We ran r²SCAN on Gd8Lu4Al17Si3O45N3 (P1) (remark: the magnetic order is undecided) and found that its magnetic moment is 0.0 μB per atom.

When the (112) Ba₂PdH₄ surface (No. 139) is calculated with r²SCAN+rVV10, the surface energy is 0.7 J/m².

We ran r²SCAN on Ti₁₃Ta₃N₁₆ (No. 221) and found that its shear modulus is 188 GPa and its Young's modulus is 468 GPa.

When Ba₃PtO₄ (No. 35) is calculated with r²SCAN, the magnetic moment is 0.0 μB per atom.

When MgIn9 (P4/mmm) is calculated with r²SCAN+rVV10, harmonic, the lowest optical phonon at Γ (negative if imaginary) by r2SCAN is 11 cm⁻¹, the highest phonon at Γ without the LO shift by r2SCAN is 198 cm⁻¹, the lowest phonon among the waves that double the cell (negative if imaginary) by r2SCAN is 3 cm⁻¹ and the top of the phonon spectrum by r2SCAN is 228 cm⁻¹.

We ran HSE on Sr₃MoO₆ (No. 148) and found that its calculated least direct gap is 3.92 eV.

When Fe₂NiSi₃ (No. 65) is calculated with r²SCAN, the largest atomic moment is 0.98 μB, the magnetisation is 0.35 T, the size of the spin polarisation at Fermi level is 48 % and the lead of parallel spins over the best other order is 17 meV per magnetic atom.

When ordered Mg₁.₅Cd₀.₅OF₃ (No. 148) is calculated with derived from HSE06, and from the study of self-trapping (r²SCAN+rVV10, with the carrier's self-interaction removed), with any spin-orbit correction, the calculated band gap, with any spin-orbit shift, less the depth of the self-trapped hole's level is 0.71 eV.

We ran HSE06, as a correction to r²SCAN+rVV10 on the (001) Bi₃O₄(NO₃)₂ surface (No. 3) and found that its ionisation energy by HSE06 is 8.51 eV and its electron affinity by HSE06 at the most stable face is 7.05 eV.

We ran HSE on MoO3 (P63) and found that its calculated least direct gap is 3.40 eV. In experiments on MoO3 (orthorhombic alpha-MoO3, Pnma), the smallest direct gap is 3.2 eV (nanostructure, diffuse reflectance spectroscopy).

We ran GGA-PBEsol on α-Fe2O3 (R-3c) (remark: the magnetic order is undecided) and found that its magnetic moment is 0.0 μB per atom. As measured, it has a saturation moment per atom of 0.002 μB (α (hematite), in a saturating field, along perpendicular to [111], weak ferromagnetic moment of canted antiferromagnet).

When Hf2VCrSi2 (P-4m2) is calculated with r²SCAN, the magnetic moment is 0.0 μB per atom.